Computed values

Calculations on MgAg$_4$Zn$_2$Ga (P4/mmm) with r2SCAN meta-GGA yield a volume per atom of 16.3 Å^3/atom.

With DFT (PBEsol), we obtain for Zr6C5 (C2/m) a volume per atom of 13.9 Å^3/atom.

With DFT (PBEsol), we obtain for SrPdIn (C2/m) a volume per atom of 24.8 Å^3/atom.

Calculations on Ti$_2$Rh (I4/mmm) with AM05 yield a volume per atom of 14.8 Å^3/atom.

Calculations on FeCoS$_2$ (P-4m2) with DFT-LDA yield a volume per atom of 14.9 Å^3/atom.

Calculations on stannite-type Cu$_2$CdSnTe$_4$ (under uniaxial strain of +0.75% in the [100] direction) with r2SCAN meta-GGA yield a volume per atom of 30.3 Å^3/atom.

Calculations on Ca2PdAuP2 (P-6m2) with MACE-MPA-0 (machine-learned potential) yield a volume per atom of 20.4 Å^3/atom.

Calculations on VAu$_7$ (Fm-3m) with HSE06 hybrid DFT yield a volume per atom of 17.6 Å^3/atom.

Calculations on YPdP (P63/mmc) with HSE06 hybrid DFT yield a volume per atom of 18.6 Å^3/atom.

Calculations on Ba2Sb2O5 (P21/c) with DFT-LDA yield a volume per atom of 16.7 Å^3/atom.

Calculations on Cs$_2$K$_3$NaH$_4$F$_2$ (C2) with r2SCAN+D4 yield a volume per atom of 23.1 Å^3/atom.

Calculations on Zn$_4$SSe$_3$ (P3m1) with optB86b-vdW yield a volume per atom of 22.2 Å^3/atom.

Calculations on Cu2HgPbTe4 (I-42m) with PET-OMAD-S (machine-learned potential) yield a volume per atom of 30.4 Å^3/atom.

Calculations on MgYCu$_2$ (Fm-3m) with TM yield a volume per atom of 17.7 Å^3/atom.

With DFT-LDA, we obtain for CsRbBr$_2$F$_2$ (I4mm) (at p = 4 GPa) a volume per atom of 23.8 Å^3/atom.

With PET-OMat-S (machine-learned potential), we obtain for W (Cccm) a volume per atom of 16.6 Å^3/atom. Experimentally, W (Im-3m) has a volume of 15.85 Å³/atom (diffraction).

With r2SCAN+rVV10, we obtain for antiperovskite AgMn$_3$N (Pm$\bar{3}$m) (remark: not the ground state) a volume per atom of 12.9 Å^3/atom. In the lab, it shows a volume of 12.99 Å³/atom (diffraction).

Calculations on Au$_2$Cu (P4/nmm) with HSE06 hybrid DFT yield a volume per atom of 15.7 Å^3/atom.

Calculations on TiSiC$_2$ (Cm) with PET-OMAD-S (machine-learned potential) yield a volume per atom of 11.6 Å^3/atom.

Calculations on Sr3OTe2 (P-3m1) with HSE06 hybrid DFT yield a volume per atom of 29.7 Å^3/atom.

Calculations on CaMnRhAsP (Imm2) with r2SCAN+rVV10 yield a volume per atom of 16.2 Å^3/atom.

Calculations on rock-salt SrO (Fm-3m) with rigid-ion Morse (force field) yield a volume per atom of 17.0 Å^3/atom. In experiments on it, the volume is 17.01 Å³/atom (diffraction).

With DFT (PBEsol), we obtain for CuAgGeS$_2$Te (Cm) a volume per atom of 22.2 Å^3/atom.

Calculations on NaIn2GaI4 (P2/m) (+0.75% uniaxial strain along [001]) with PET-MAD-S 1.6 (machine-learned potential) yield a volume per atom of 38.2 Å^3/atom.